Ba2BiSbO2Te3 (Cm) by MACE-MPA-0 (machine-learned potential) → isotropic shear modulus μ (Hill approximation) 18.29 GPa, Hill-averaged Young's modulus 45.53 GPa, Poisson's ratio from the Hill-averaged bulk and shear moduli 0.245, longitudinal sound speed in the polycrystalline material 2.980 km/s, isotropic aggregate V$_S$ 1.733 km/s, Debye temperature derived from elastic moduli 182.4 K
rhombohedral Bi3 Se4 (R$\bar{3}$m, no. 166), biaxially strained by -2% in the (0001) plane by r2SCAN+D3(BJ) → N(E) within ~0.2 eV of E$_F$ 0.408 states/eV per atom, strain energy 5.572 meV atom⁻¹, avg. in-plane stress (+ = tension) -1.404 GPa
orthorhombic Mg1 Pd4 Ti1 (Cmmm, no. 65) by DFT (PBEsol) → calculated electronic band gap 0.00 eV
hexagonal S1 Sn3 (P6$_3$22, no. 182) by WC (remark: doubtful) → N(E) within ~0.2 eV of E$_F$ 0.516 states/eV per atom
orthorhombic B1 Ga1 In2 P4 (Aem2, no. 39) by DFT (PBEsol) → relative energy vs. Pmm2 ordering -32.56 meV atom⁻¹
cubic Ag1 Mg1 Pd2 (Fm$\bar{3}$m, no. 225) by EAM (force field) → minimum optical phonon frequency ω$_{min}$ at the Γ point (imaginary modes negative) 123.1 cm^-1
tetragonal Fe1 Zn1 (P4/mmm, no. 123) by optB88-vdW → magnetic moment per atom 1.13 μB per atom
monoclinic Cr1 I1 O6 Tl1 (C2, no. 5), ferromagnetic alignment by Hartree-Fock → magnetic moment per atom 0.22 μB per atom
BaSrGeS4 (P21/m), -0.8% uniaxial strain along [100] by DFT (r2SCAN) (remark: doubtful) → effective mass of electrons 0.85 m₀
β-InSe by DFT-LDA (remark: without LO-TO splitting) → highest optical phonon frequency at Γ 236 cm^-1 [measured: highest zone-centre phonon 226.7 cm⁻¹ (single crystal, Raman)]
W2Ni6SiGe3 (I4mm) by DFT (r2SCAN) → N(E) within ~0.4 eV of E$_F$ 0.552 states/eV per atom
La2IrIn8 (P4/mmm), -2% uniaxial strain along [110] by DFT (r2SCAN) → mean lateral strain ε$_{lat}$ 0.558 %
trigonal S1 Te1 Ti1 (P3m1, no. 156) by DFT-LDA → N(E) within ~0.2 eV of E$_F$ 0.456 states/eV per atom
trigonal Al1 As2 In3 N2 (P3m1, no. 156) by MACE-MPA-0 (machine-learned potential) → formation energy per atom 0.00 eV/atom
tetragonal Hf1 Pd8 (I4/mmm, no. 139), +2% uniaxial strain parallel to [001] by DFT (PBEsol) → volume 15.0 A^3/atom
monoclinic Al1 Se4 W1 (C2/m, no. 12) by DFT-LDA → volume 20.2 A^3/atom